Compound	Symmetry	Case	Theory	Remark	Calculated bandgap [eV]	lab value
Sc3Au2Pt	P4/mmm	-	LAK	-	0.00	-
orthorhombic InGa₃Al₂As₆	Pmm2	lattice parameters set to InGa₃Al₂P₆ values	HSE06	-	1.64	-
rhombohedral CsK₂Au₃Bi₂	R3̄m	-	HISS+SOC	-	1.21	-
monoclinic Cs₂TiF₄Cl₂	C2/m	-	HSE06	-	5.04	-
rhombohedral GaAlSe₃	R3c	-	MS-PBEl	-	0.46	-
tetragonal Hg₅S₄Se	I4/mmm	-	HSE06	-	0.00	-
rhombohedral La₄Ti₃O₁₂	R3̄	ε_biax = +0.75% in the (0001) plane	DD-RSH-CAM	-	5.58	unstrained La4Ti3O12 (R-3): band gap 3.95 eV (powder, diffuse reflectance onset)
tetragonal CsBe₄P₃	P4/mmm	under 4 GPa	r2SCAN	-	1.05	-
BiTaO4	C2	-	rev-vdW-DF2	doubtful	2.14	BiTaO4 (P-1): band gap 3.06 eV (powder, UV-vis diffuse reflectance)
orthorhombic Hf₃BN₂	Immm	ε_biax = -2.25% in the (001) plane	r²SCAN+rVV10	-	0.00	-
chalcopyrite MgSiP₂	-	under 1.5 GPa	MN15	-	3.12	MgSiP2 (chalcopyrite, I-42d) at ambient pressure: band gap 2.34 eV (UV-vis-NIR transmittance)
hexagonal Nb₄CuGaC₂	P6̄m2	-	HSE06	-	0.00	-
cubic RbTaF₃	Pm3̄m	ε_biax = -0.75% in the (001) plane	HSE06	-	0.00	-
monoclinic La₄O₂Te₃S	Cm	-	r2SCAN	-	0.92	-
rhombohedral AlN	R3m	under 2.5 GPa	HSE06	-	5.14	AlN (wurtzite, P63mc) at ambient pressure: band gap 6.1 eV (0 K)
triclinic Sr₃Hf₃Sb₂P₄	P1̄	lattice parameters set to Ba₃Hf₃Sb₂P₄ values	optB86b-vdW	-	0.00	-
orthorhombic BaCu₄As₂	Cmmm	under 15 GPa	PBEsol	-	0.00	-
Ba4N2HCl	R-3m	-	DSH	-	2.81	-
tetragonal MoGeAs	P4/nmm	-	HISS+SOC	-	0.00	-
cristobalite-type GeO₂	P4₁2₁2	ε_biax = +3% in the (110) plane	PBE0	-	6.19	unstrained GeO2 (amorphous): optical gap 5.6 eV (absorption edge, fused glass)
orthorhombic Ta₂NbWAg₂	Cmmm	-	HSE06	-	0.00	-
Ba2CdB2O6	C2/m	-	N12	-	3.51	-
monoclinic Au₂Al₂Se₃Te	C2	under 6 GPa	DD-r²SCANH	-	1.98	-
trigonal W₂Mo₂Se₅Te₃	P3m1	-	N12-SX	-	0.80	-
rhombohedral Pb₂HgSnTe₄	R3m	-	r2SCAN	-	0.00	-
rhombohedral KTlPb₂Br₆	R3	-	HSE06	-	3.17	-
monoclinic Rb₂NaInBr₄	P2/m	-	HSE06	-	3.64	-
orthorhombic HfSnO₄	Cmmm	under 6 GPa	HSE06	-	4.38	-
B2 RhAl	Pm3̄m	+2% biaxial strain in (111), no Poisson relaxation	HSE06	-	0.00	-
ZrNbMoP3	R3	-	WC	-	0.00	-
orthorhombic PdCd₂Ga	Fmmm	lattice parameters set to PdAu₂Ga values	r2SCAN	-	0.00	-
Cd6S3Se2Te	P-4m2	-	HSE06	-	1.34	-